First-principles data

When hexagonal Ta4Cu3 (P6/mmm, no. 191) is calculated with DFT (PBEsol), the electronic density of states near the Fermi level (within about 0.4 eV) is 0.807 states/eV per atom, the shear modulus (VRH average) is 93.04 GPa, the isotropic Young's modulus in the Voigt–Reuss–Hill (VRH) scheme is 242.3 GPa, the second-order elastic constant C11 is 337.7 GPa, the second-order elastic constant C12 is 159.7 GPa and the second-order elastic constant C13 is 109.1 GPa.
When tetragonal La10CuAu (I4/mmm, no. 139) is calculated with PBEsol+SOC, the electronic density of states near the Fermi level (within about 0.4 eV) is 1.461 states/eV per atom.
When Pd2InF8 (C2/m) is calculated with HSE06 hybrid DFT, the electronic density of states near the Fermi level (within about 0.4 eV) is 0.121 states/eV per atom.
We ran HSE12s on Lu3Pd6Ag2Au (C2/m) and found that its electronic density of states near the Fermi level (within about 0.4 eV) is 0.277 states/eV per atom and its mixing energy relative to LuPd2Ag and LuPd2Au in the P4/mmm structure is 0.378 meV per atom.
We ran DFT (PBEsol) on AlB2-type scandium diboride (P6/mmm, no. 191) and found that its electronic density of states near the Fermi level (within about 0.4 eV) is 0.296 states/eV per atom, its shear modulus (VRH average) is 202.1 GPa, its isotropic Young's modulus in the Voigt–Reuss–Hill (VRH) scheme is 453.9 GPa, its second-order elastic constant C11 is 510.4 GPa, its second-order elastic constant C12 is 52.21 GPa and its second-order elastic constant C13 is 77.33 GPa. Experimentally, it has a Young's modulus of 480 GPa (experiment quoted from Levchenko et al.).
We ran HSE06+D3(BJ) on trigonal Zr3PtSe8 (P-3m1, no. 164) (at a pressure of 6 GPa) and found that its electronic density of states near the Fermi level (within about 0.4 eV) is 0.131 states/eV per atom.
We ran HSE06 hybrid DFT on Sc2IrPd (Cmmm) and found that its electronic density of states near the Fermi level (within about 0.4 eV) is 0.362 states/eV per atom.
When tetragonal TiTaC2 (P4mm, no. 99) is calculated with DFT-LDA, the electronic density of states near the Fermi level (within about 0.4 eV) is 0.299 states/eV per atom.
When Cs4CdHgBr2 (Amm2) is calculated with AM05, the electronic density of states near the Fermi level (within about 0.4 eV) is 0.406 states/eV per atom.
We ran DFT (PBEsol) on cubic V4SiTe8 (F-43m, no. 216) and found that its electronic density of states near the Fermi level (within about 0.4 eV) is 0.544 states/eV per atom, its spin polarization P close to the Fermi level is -22.59 % and its maximum local spin moment is 1.026 μ_B.
We ran r2SCAN meta-GGA on W2InGaO8 (Imm2) (at 4.5 GPa) and found that its electronic density of states near the Fermi level (within about 0.4 eV) is 0.436 states/eV per atom.
We ran vdW-DF-cx on trigonal Hf2V4CN5 (P3m1, no. 156) and found that its electronic density of states near the Fermi level (within about 0.4 eV) is 0.641 states/eV per atom.
When ZrMoS4 (Pmmn) (+1.2% uniaxial strain along [100]) is calculated with OFR2, the electronic density of states near the Fermi level (within about 0.4 eV) is 0.583 states/eV per atom.
We ran vdW-DF2 on orthorhombic SrPdSb (Cmcm, no. 63) (remark: doubtful) and found that its electronic density of states near the Fermi level (within about 0.4 eV) is 0.765 states/eV per atom.
We ran r2SCAN meta-GGA on orthorhombic Ag2CuSnS4 (Fmm2, no. 42) and found that its electronic density of states near the Fermi level (within about 0.4 eV) is 0.528 states/eV per atom, its shear modulus (VRH average) is 16.78 GPa, its isotropic Young's modulus in the Voigt–Reuss–Hill (VRH) scheme is 46.38 GPa, its Γ-point frequency of the computational cell's topmost phonon branch is 321.8 cm⁻¹, its Poisson's ratio (Voigt–Reuss–Hill average) is 0.382 and its longitudinal sound velocity v_l (polycrystalline) is 4.219 km s⁻¹.
When orthorhombic ordered Hf0.5Ti0.5Ir (Imma, no. 74) is calculated with rMS-RPBEl, the electronic density of states near the Fermi level (within about 0.4 eV) is 0.643 states/eV per atom and the mixing energy relative to TiIr and HfIr in the Cmmm structure is 18.18 meV per atom.
We ran WC on V8MoWAl2 (I4/mmm) and found that its electronic density of states near the Fermi level (within about 0.4 eV) is 0.985 states/eV per atom.
We ran HSE06 hybrid DFT on monoclinic Y6In3PN2 (C2/m, no. 12) and found that its electronic density of states near the Fermi level (within about 0.4 eV) is 0.354 states/eV per atom.
When cubic ordered NiSn1.25Ge0.75 (P-43m, no. 215) is calculated with HISS (remark: doubtful), the electronic density of states near the Fermi level (within about 0.4 eV) is 0.242 states/eV per atom.
We ran DFT (PBEsol) on CaInBi2 (C2/m) and found that its electronic density of states near the Fermi level (within about 0.4 eV) is 0.447 states/eV per atom and its Γ-point frequency of the computational cell's topmost phonon branch is 158.7 cm⁻¹.
We ran r2SCAN-L on cubic MgScCu4 (F-43m, no. 216) and found that its electronic density of states near the Fermi level (within about 0.4 eV) is 0.503 states/eV per atom.
When monoclinic ScPb (P21/m, no. 11) is calculated with r2SCAN+SOC, the electronic density of states near the Fermi level (within about 0.4 eV) is 0.597 states/eV per atom.
We ran DFT (PBEsol) on L12 TiPt3 (Pm-3m) and found that its electronic density of states near the Fermi level (within about 0.4 eV) is 0.741 states/eV per atom.
We ran r2SCAN+rVV10 on tetragonal Nb10ReNi (I4/mmm, no. 139) and found that its electronic density of states near the Fermi level (within about 0.4 eV) is 0.922 states/eV per atom.
We ran BEEF-vdW on orthorhombic Sc2PdAuAg2 (Amm2, no. 38) and found that its electronic density of states near the Fermi level (within about 0.4 eV) is 0.497 states/eV per atom and its mixing energy relative to ScAuAg and ScPdAg in the I4mm structure is -2.020 meV per atom.
We ran r2SCAN+rVV10 on trigonal Hf3SnSe5Te3 (P3m1, no. 156) and found that its electronic density of states near the Fermi level (within about 0.4 eV) is 0.192 states/eV per atom.
We ran HSE06 hybrid DFT on monoclinic Ba2SrPd6Sn3 (C2/m, no. 12) and found that its electronic density of states near the Fermi level (within about 0.4 eV) is 0.470 states/eV per atom and its mixing energy relative to BaPd2Sn and SrPd2Sn in the R-3m structure is 3.029 meV per atom.
We ran DFT-LDA on ZrTaSi2 (Pmc21) and found that its electronic density of states near the Fermi level (within about 0.4 eV) is 0.443 states/eV per atom.
When Pt3Cd2 (C2/m) is calculated with DFT (PBEsol), the electronic density of states near the Fermi level (within about 0.4 eV) is 0.562 states/eV per atom and the Γ-point frequency of the computational cell's topmost phonon branch is 200.0 cm⁻¹.
We ran r2SCAN+SOC on rhombohedral NaEuS2 (R-3m, no. 166) and found that its electronic density of states near the Fermi level (within about 0.4 eV) is 0.601 states/eV per atom, its maximum local spin moment is 6.087 μ_B and its maximum absolute site-resolved orbital moment m_orb is 0.412 μ_B.
When trigonal copper germanium selenide (P31m, no. 157) is calculated with HSE12s, the electronic density of states near the Fermi level (within about 0.4 eV) is 0.265 states/eV per atom.
When hexagonal Hf5TiS6 (P-62m, no. 189) (-1% biaxial strain parallel to (0001)) is calculated with r2SCAN+SOC, the electronic density of states near the Fermi level (within about 0.4 eV) is 0.133 states/eV per atom, the E_strained − E_unstrained is 2.980 meV per atom and the average in-plane stress (tensile positive) is -2.855 GPa.